Calculated properties

compound	space group	system	functional	remark	result	measured
BaCuBiS3	P21/m, #11	-	DFT (PBEsol)	doubtful	orientationally averaged effective hole mass (harmonic average) 1.429 m_0	-
C8H5ClN4	P-1, #2	at 3 GPa	r2SCAN+D3(BJ)	doubtful: two programs disagree under rVV10	orientationally averaged effective hole mass (harmonic average) 1.319 m_0	-
ZnAl4P4S	R3m	-	DFT (r2SCAN)	-	orientationally averaged effective hole mass (harmonic average) 0.468 m_0	-
C6H10O6	C2, #5	at 6 GPa	TASK	-	orientationally averaged effective hole mass (harmonic average) 1.888 m_0	-
CBr3F	Pnma, #62	at 1.5 GPa	HSE06+D3(BJ)	doubtful	orientationally averaged effective hole mass (harmonic average) 2.657 m_0	-
CaSn2Te3	P-3m1, #164	-1% biaxial strain in the (0001) plane	BEEF-vdW	-	orientationally averaged effective hole mass (harmonic average) 0.154 m_0; strain energy 1.273 meV/atom; avg. in-plane stress (+ = tension) -0.589 GPa	-
C5H7F2N5	Pnma, #62	-	DFT-LDA	-	orientationally averaged effective hole mass (harmonic average) 2.901 m_0	-
ordered In0.4Ga0.6P	Cm, #8	+2.4% uniaxial strain along [010]	DFT (r2SCAN)	-	orientationally averaged effective hole mass (harmonic average) 0.219 m_0; strain energy 4.568 meV/atom; uniaxial stress σ (positive in tension) 2.746 GPa	-
TiO2	P6222, #180	-	hybrid DFT (HSE06)	doubtful	orientationally averaged effective hole mass (harmonic average) 1.649 m_0	TiO2 (anatase, I41/amd): hole mass 0.8 m_e (298 K)
CsYHgSe3	Cmcm	-	TASK	-	orientationally averaged effective hole mass (harmonic average) 0.594 m_0	-
Ba4Sn2SO7	C2/m	-	DFT (PBEsol)	doubtful	orientationally averaged effective hole mass (harmonic average) 0.956 m_0	-
ordered GeSe0.25Te0.75	Pm, #6	-0.8% uniaxial strain along [100]	DFT-LDA	doubtful: the gap is so narrow that the bands may be inverted	orientationally averaged effective hole mass (harmonic average) 0.082 m_0	-
CsPbBr3	P4/mbm	+2.4% biaxial strain in the (001) plane, other dimensions held	DFT (r2SCAN)	-	orientationally averaged effective hole mass (harmonic average) 0.244 m_0; strain energy 5.427 meV/atom; avg. in-plane stress (+ = tension) 0.883 GPa	unstrained CsPbBr3 (Pnma): hole mass 0.26 m_e (angle-resolved photoelectron spectroscopy)
Ba2SnI6	R-3m, #166	-	DFT (r2SCAN)	doubtful	orientationally averaged effective hole mass (harmonic average) 1.364 m_0	-
WS2	P-6m2, #187	at 3 GPa	r2SCAN+D3(BJ)	-	orientationally averaged effective hole mass (harmonic average) 0.783 m_0	WS2 (single-layer 2H, P63/mmc): hole mass 0.45 m_e (monolayer, doped, 85 K, ARPES)
ordered Ca0.5Sr0.5O2	C2/m, #12	at 12 GPa	DFT-LDA	-	orientationally averaged effective hole mass (harmonic average) 1.980 m_0	-
Y5Ga3N8	C222	-	mBJ	-	orientationally averaged effective hole mass (harmonic average) 0.533 m_0; median optical transition energy 6.444 eV	-
GeH4	I-43m	at 1 GPa	optB88-vdW	doubtful	orientationally averaged effective hole mass (harmonic average) 0.899 m_0	-
C9H9ClO3	P21, #4	at 2 GPa	r2SCAN+D3(BJ)	doubtful: two programs disagree under rVV10	orientationally averaged effective hole mass (harmonic average) 2.040 m_0	-
Sr3NiO4	Pm-3m, #221	on the lattice of Sr3PbO4	hybrid DFT (HSE06)	-	orientationally averaged effective hole mass (harmonic average) 0.950 m_0; highest spin magnetic moment among all atomic sites 1.784 Bohr magnetons	-
wolframite-type GaTaO4	P2/c	-1% biaxial strain in the (010) plane	DFT (PBEsol)	doubtful	orientationally averaged effective hole mass (harmonic average) 1.265 m_0	-
PbBiSe2F	P4/nmm, #129	-	WC	-	orientationally averaged effective hole mass (harmonic average) 0.356 m_0; median optical transition energy 2.026 eV	-
Ba2Mg2Sb3	C2/m, #12	+0.5% uniaxial strain along [001]	DFT (r2SCAN)	-	orientationally averaged effective hole mass (harmonic average) 0.447 m_0; strain energy 0.150 meV/atom; uniaxial stress σ (positive in tension) 0.315 GPa	-
ordered SrTe0.8Se0.2	C2/m, #12	-	DFT (PBEsol)	-	orientationally averaged effective hole mass (harmonic average) 0.341 m_0	-